crystal & symmetry & case & method & remark & result & observed \\
\hline
Cu2Mo2O5 & P21/c & - & DFT-r2SCAN & the magnetic order is undecided & magnetization M 0.0 μB per atom & - \\
LiBH4 & P42/n & (130) surface & DFT-r2SCAN & - & surface energy 0.1 J m⁻² & - \\
HgBF4 & R-3m, no. 166 & - & DFT-HSE06 & - & computed smallest direct band-gap energy E_g,dir 4.43 eV & - \\
La2PdAs2 & P63/mmc, no. 194 & - & DFT-r2SCAN & - & density 6.98 g/cm³; formation energy ΔE_cp relative to the most competing phases 1 meV/atom; atomization energy per atom 5.11 eV per atom; density of states at the Fermi level 0.12 per eV per atom & - \\
CoTcO3 & R-3, no. 148 & - & r2SCAN+U & - & compression modulus 183 GPa & - \\
CuNiCoFeO4 & P21/m & - & r2SCAN+U & - & maximum local magnetic moment 3.87 Bohr magnetons; J_s 0.00 T; ferromagnetic stabilization energy relative to the lowest competing magnetic order -67 meV per magnetic atom & - \\
CoTa2O6 & P42/mnm & - & r2SCAN+U & - & volume 11 Å³ per atom & volume 11.43 Å³/atom (diffraction) \\
CrVO3 & P1, no. 1 & - & r2SCAN+U & - & density 5.04 g/cm³; formation energy ΔE_cp relative to the most competing phases 9 meV/atom & - \\
ScWGe2 & Pbam, no. 55 & - & PET-OMat, harmonic, on a structure that the potential relaxed and DFT didn't & - & MLIP-predicted lowest ω_opt(Γ) (< 0 if imaginary) 66 cm^-1; highest Γ-point phonon frequency without LO-TO splitting (machine-learning potential) 265 cm^-1; minimum phonon frequency over cell-doubling q-points with a machine-learned interatomic potential (negative values denote imaginary frequencies) 43 cm^-1; MLIP minimum phonon frequency ω_min (negative if imaginary, otherwise 0) 0 cm^-1; highest phonon wavenumber calculated with a machine-learning force field 266 cm^-1; average vibrational frequency calculated with a machine-learned force field 165 cm^-1 & - \\
Fe5B2P & I4/mcm, no. 140 & - & DFT-r2SCAN & - & compression modulus 205 GPa & - \\
Sc2VFe3 & P63/mmc, no. 194 & (0001) face & DFT-r2SCAN & - & work function Φ 2.9 eV & - \\
Cs4MnFe3O8 & P21/m, no. 11 & - & DFT-HSE06 & - & volume 19 Å³ per atom & - \\